| Compound | Symmetry | Case | Method | Remark | Top optical phonon [cm⁻¹] | experimental value |
|---|---|---|---|---|---|---|
| rock-salt CaO | Fm-3m | - | LDA | without LO-TO splitting | 292 | highest zone-centre phonon 311 cm⁻¹ |
| Ru3Ta5 | Cmmm | - | PBEsol | without LO-TO splitting | 219 | - |
| Mg2SrH6 | P-31m | - | HSE06 | without LO-TO splitting | 1344 | - |
| SrBa3S4 | P4/mmm | - | PBEsol | without LO-TO splitting | 247 | - |
| GaTlF6 | R-3 | - | PBEsol | without LO-TO splitting | 574 | - |
| ordered Cd0.2Hg0.8Se0.2Te0.8 | R3m | - | Stillinger-Weber (force field) | without LO-TO splitting | 218 | - |
| Heusler SnCo2Mn | - | - | PET-OMat-S (machine-learned potential) | without LO-TO splitting | 241 | - |
| CsAlSe2 | C2/c | - | PET-OMAD-S (machine-learned potential) | without LO-TO splitting | 434 | - |
| ordered ZrIn0.5Al0.5 | P4/mmm | (100) biaxial strain, ε = -0.5% | HISS | without LO-TO splitting | 313 | - |
| Ta2Sr2O7 | Cmcm | at a pressure of 5 GPa | PBEsol | without LO-TO splitting | 898 | - |
| NbYO4 | P2/c | under uniaxial strain of -1.2% in the [100] direction | PBEsol | without LO-TO splitting | 798 | unstrained NbYO4 (M fergusonite (monoclinic), C2/c): highest zone-centre phonon 832 cm⁻¹ (Raman-active modes only, Raman spectroscopy) |
| InKSTe | Cc | in the unit cell of AgInSTe | r²SCAN | without LO-TO splitting | 355 | - |
| AlAgSe2 | P63/mmc | - | r²SCAN | without LO-TO splitting | 392 | - |
| Ni2ReTi3 | P4/mmm | under uniaxial strain of +3% in the [100] direction | MACE-MPA-0 (machine-learned potential) | without LO-TO splitting | 270 | - |
| AlGa2LaSb4 | C2/m | - | MACE-MPA-0 (machine-learned potential) | without LO-TO splitting | 188 | - |
| Al5Mn | P-62m | (0001) biaxial strain, ε = +1.5% | vdW-DF3-opt1 | without LO-TO splitting | 404 | - |
| ordered Sr0.5Ca0.5SbO2Cl | Amm2 | - | LDA | without LO-TO splitting | 593 | - |
| Ta6O | C2/m | - | HSE06 | without LO-TO splitting | 661 | - |
| YAu2Ge2 | I4/mmm | - | HSE06 | without LO-TO splitting | 289 | - |
| TaLuO4 | P2/c | - | r²SCAN | without LO-TO splitting | 822 | - |
| Cu2KSbSe4 | I-42m | - | PBEsol | without LO-TO splitting | 228 | - |
| gamma-CuTi | P4/nmm | +3% biaxial strain in (110), no Poisson relaxation | PBEsol | without LO-TO splitting | 284 | - |
| CuCsSe | Cmcm | under uniaxial strain of -2.4% in the [100] direction | PBEsol | without LO-TO splitting | 338 | - |
| B19 PdTi | - | - | PBEsol | without LO-TO splitting | 247 | - |
| Al2AuPt2Ru | P-4m2 | - | PBEsol | without LO-TO splitting | 346 | - |
| Zn7S2Te5 | R3m | - | Stillinger-Weber (force field) | without LO-TO splitting | 406 | - |
| Sc6TaSbO2 | Fm-3m | on the lattice of Sc6TaNbO2 | HSE06 | without LO-TO splitting | 416 | - |
| Ni2Ti | Fd-3m | +1.6% strain along the [001] axis, no transverse cell relaxation | PBEsol | without LO-TO splitting | 408 | - |
| Ti2Sc2O7 | C2/m | - | PBEsol | without LO-TO splitting | 871 | - |
| Sn2HfSe6 | C2/m | - | vdW-DF2 | without LO-TO splitting | 201 | - |
| ZrAs2O6F2 | P-3m1 | in the unit cell of ZrP2O6F2 | rVV10 | without LO-TO splitting | 1019 | - |
| Al5N2PAs2 | R3m | - | PET-OMAD-S+D3(BJ) (machine-learned potential) | without LO-TO splitting | 708 | - |